Computed values

| compound | space group | case | observed | method | atomic volume [A^3/atom] |
|---|---|---|---|---|---|
| Ta$_6$SeS | Pm$\bar{3}$ | - | - | LDA | 16 |
| ZnHg$_2$MgTe$_4$ | R3m | - | - | PBEsol | 33 |
| In$_3$N$_2$ | R$\bar{3}$m | - | - | r2SCAN+D3(BJ) | 15 |
| Ga$_2$NiCuCa | I$\bar{4}$m2 | - | - | HSE06 | 18 |
| PdSe$_2$ | Pa$\bar{3}$ | +2.25% equibiaxial strain in (001) | unstrained PdSe2 (Pbca): volume = 21.20 Å³/atom (diffraction) | optB86b-vdW | 20 |
| cubic spinel Zn$_2$GeO$_4$ | - | - | Zn2GeO4 (R-3): volume = 13.41 Å³/atom (diffraction) | rigid-ion Morse (force field) | 10 |
| BaCuAs2 | Cmcm | -1% biaxial strain in the (001) plane | - | r2SCAN | 23 |
| K$_2$Te | Fm$\bar{3}$m | - | volume = 45.15 Å³/atom (diffraction) | r2SCAN | 46 |
| Hg$_4$MgSTe$_4$ | I$\bar{4}$m2 | +0.75% equibiaxial strain in (001) | - | PBEsol | 32 |
| Zn$_7$S$_3$Te$_4$ | Imm2 | - | - | HSE06 | 25 |
| W$_3$Nb$_2$Mo | P4/mmm | - | - | PET-MAD-S 1.6 (machine-learned potential) | 17 |
| Bi$_2$CaS$_2$O$_2$ | Cm | - | - | LDA | 22 |
| IrPtGe4 | P4/mmm | - | - | HSE06 | 17 |
| Mg$_4$CdS$_4$Se | I$\bar{4}$m2 | - | - | r2SCAN | 24 |
| Hf2WRu | P4/mmm | - | - | rSCAN | 17 |
| FeB | P$\bar{6}$m2 | +1.5% equibiaxial strain in (11$\bar{2}$0) | unstrained FeB (Pnma): volume = 8.23 Å³/atom (300 K, diffraction) | HSE06 | 8 |